Task: estimate the DFT-r2SCAN result for a neutral Ti-site vacancy (V_Ti) (site 1 of 4) in ZrNbTi6Si8 in P2/m (32-atom supercell, referenced to the pure elements).
Answer: energy of formation 1.96 eV

Task: estimate the DFT-PBEsol result for a neutral Fe vacancy in Sr3FeN3 in P63/m (28-atom cell).
Answer: DOS within ~0.4 eV of EF 0.457 states/eV per atom, near-EF spin polarization -2.85 %, total spin moment per cell 1.825 μB and maximum local spin moment 1.248 μB

Task: estimate the r²SCAN+D3(BJ) result for a neutral Ir-site vacancy (V_Ir) (next to 11 Ir and 1 Pt) in Ir8Pt in I4/mmm (Ir-rich limit, 27-atom supercell).
Answer: energy of formation 1.81 eV

Task: estimate the vdW-DF2 result for a sheet of CaPb2O2Cl2 in C2/m (1 layer).
Answer: ionization potential (IP) 6.14 eV

Q: What does DFT-HSE06 give for Ta5Ti3Si8 in Cm?
A: The enthalpy of formation is -0.63 eV/atom.

Task: estimate the DFT-r2SCAN result for Pr2Fe2O3Se2 in I4/mmm.
Answer: cell volume per atom 16.8 Å3/atom

Q: What does DFT-PBEsol give for stannite Cu2CdGeSe4?
A: The cell volume per atom is 22.7 Å3/atom.

Task: estimate the DFT-r2SCAN result for Co3PtNi2 in I4_1/amd.
Answer: lowest optical phonon frequency at Γ (imaginary shown as negative) 91.28 1/cm

Q: What does DFT-HSE06 give for the (10-10) surface of SrZn2 in P63/mmc (5.0 Å film) (remark: doubtful)?
A: The DOS within ~0.2 eV of EF is 0.393 states/eV per atom.

Q: What does r²SCAN+SOC give for LaPtAlSi2(100) in I4mm (slab thickness = 8.7 Å)?
A: The DOS within ~0.2 eV of EF is 0.404 states/eV per atom.

Task: estimate the HLE16 result for a N-on-O substitution (N_O) (2-fold site) in NaBiHf2O6 in R3 (site fraction 1/18).
Answer: total spin moment per cell 1.008 μB

Task: estimate the PET-OMat-S (machine-learned potential) result for MgPtSn in P-62m.
Answer: lowest optical phonon frequency at Γ (imaginary shown as negative) 58.36 1/cm

Task: estimate the HSE06@PBE result for scheelite-type BaWO4 in I41/a.
Answer: calculated direct gap Eg,dir 6.545 eV

Task: estimate the DFT-PBEsol result for MgY2Se3 in I4/mmm.
Answer: lowest optical phonon frequency at Γ (imaginary shown as negative) 60.03 1/cm

Task: estimate the OFR2 result for VMo4GeSi2 in I4/mcm.
Answer: DOS within ~0.4 eV of EF 0.589 states/eV per atom

Task: estimate the DFT-r2SCAN result for Ti2NbAl3 in P-3m1.
Answer: lattice parameter a 4.531 Å and unit-cell edge length c 5.503 Å

Q: What does WC give for a neutral In-site vacancy (V_In) (site 1 of 3) in In7AlAs8 in I-4m2 (32-atom supercell, referenced to the pure elements) (remark: doubtful: it includes the strain energy of another functional's geometry)?
A: The energy of formation is 3.13 eV.

Q: What does DFT-r2SCAN give for a neutral N interstitial defect (N_i) in LaRh2PtB in P4/mmm (30-atom supercell, referenced to the pure elements)?
A: The energy of formation is 1.14 eV.

Task: estimate the DFT-PBEsol result for the (010) surface of La3GaSi in P21/m (9.7 Å film).
Answer: ⟨dNN⟩ 2.827 Å, separation of the film's two opposite outermost atomic planes 7.450 Å and shortest interatomic distance 2.477 Å

Task: estimate the r²SCAN+D3(BJ) result for a neutral Hf-site vacancy (V_Hf) in HfZrN2 in Pmmn (32-atom supercell, referenced to the pure elements).
Answer: energy of formation 4.36 eV

Q: What does MACE-MPA-0 (machine-learned potential) give for SrCO3 in R32?
A: The cell volume per atom is 14.8 Å3/atom.
Experiment gives SrCO3 (Pnma) a volume of 12.76 Å³/atom (diffraction).

Q: What does WC give for Ir substituting for Co in Co2AlSi2 in P-3m1 (1 in 18)?
A: The DOS within ~0.4 eV of EF is 0.329 states/eV per atom.

Q: What does DFT-PBEsol give for a Pb-on-Tl substitution (Pb_Tl) in Na2YTlBr6 in R3 (site fraction 1/4)?
A: The total spin moment per cell is 1 μB and the maximum local spin moment is 0.375 μB.

Task: estimate the DFT-HSE06 result for a Mn-on-Li substitution (Mn_Li) in cation-ordered rock-salt Li3NbO4 (site fraction 1/12) (remark: doubtful).
Answer: calculated widest gap in the density of states around EF 1.523 eV

Q: What does DFT-HSE06 give for YScPd(001) in Pnma (slab thickness = 8.3 Å)?
A: The workfunction is 2.83 eV.

Q: What does rev-vdW-DF2 give for Te substituting for Ge in thortveitite-type Sc2Ge2O7 in C2/m (1 in 6)?
A: The calculated widest gap in the density of states around EF is 3.292 eV and the calculated electronic gap between occupied and empty levels is 3.292 eV.

Q: What does DFT-PBEsol give for WCo5(10-10) in P-62m (slab thickness = 11.3 Å)?
A: The workfunction is 4.61 eV.

Q: What does DFT-HSE06 give for Cd2HgSeTe2 in Cmc2_1?
A: The electron band mass is 0.07 m_0.

Task: estimate the DFT-PBEsol result for an In-on-Pd substitution (In_Pd) (site 1 of 5) in NbPd14Zn in P4/mmm (site fraction 1/28).
Answer: energy of substitution -1.78 eV

Task: estimate the DFT-PBEsol result for a Pt-on-Zn substitution (Pt_Zn) in sphalerite ZnTe (site fraction 1/16) (remark: doubtful: the moment doesn't fit the electron count, so bands are partly filled on this k-mesh).
Answer: total spin moment per cell 0.889 μB and maximum local spin moment 0.273 μB

Q: What does MACE-MPA-0+D3(BJ) (machine-learned potential) give for K2SiP2 in Ibam?
A: The bulk modulus B is 34 GPa.

Q: What does HSEsol give for BaGa(11-20) in P6_3/mmc (slab thickness = 8.4 Å)?
A: The workfunction is 2.79 eV.